- L12 CrPt3 (space group Pm-3m), -3% biaxial strain in the (110) plane: PBEsol V/N 14.0 Å^3/atom; vs measured: unstrained CrPt3 (Pm-3m): volume = 14.52 Å³/atom (diffraction)
- orthorhombic InFe2Y2 (space group Cmmm, No. 65), under biaxial strain of -0.8% in the (010) plane: HSE06 V/N 20.5 Å^3/atom
- tetragonal CrNbN (space group P4/nmm, No. 129), under biaxial strain of +0.8% in the (100) plane: SOGGA V/N 10.9 Å^3/atom; vs measured: unstrained CrNbN (P4/nmm): volume = 11.36 Å³/atom (diffraction)
- TlOCl (space group Pmmn): LDA V/N 20.1 Å^3/atom
- Na2InH5 (space group P4/mmm): AM05 V/N 15.0 Å^3/atom
- tetragonal La326 (space group I4/mmm, No. 139), under biaxial strain of +1.2% in the (001) plane: r²SCAN V/N 13.9 Å^3/atom; vs measured: unstrained La3Ni2O6 (I4/mmm): volume = 13.83 Å³/atom (298 K, diffraction)
- rhombohedral ScSb3Se6 (space group R-3m, No. 166), under biaxial strain of +1% in the (0001) plane: r2SCAN+rVV10 V/N 26.9 Å^3/atom
- tetragonal carbon diselenide (space group P42/mnm, No. 136): r2SCAN+D4 V/N 31.3 Å^3/atom
- Co3Ni (space group R-3m), -1.5% biaxial strain in the (0001) plane: MACE-MPA-0 (machine-learned potential) V/N 10.7 Å^3/atom
- monoclinic Pd11Mn3 (space group C2/m, No. 12): SevenNet-l3i5 (machine-learned potential) V/N 15.0 Å^3/atom
- tetragonal WK4O5 (space group I4, No. 79), under biaxial strain of +2% in the (110) plane: PET-OMat-S (machine-learned potential) V/N 19.2 Å^3/atom
- monoclinic Co2VTa (space group P21/m, No. 11): PBEsol V/N 12.8 Å^3/atom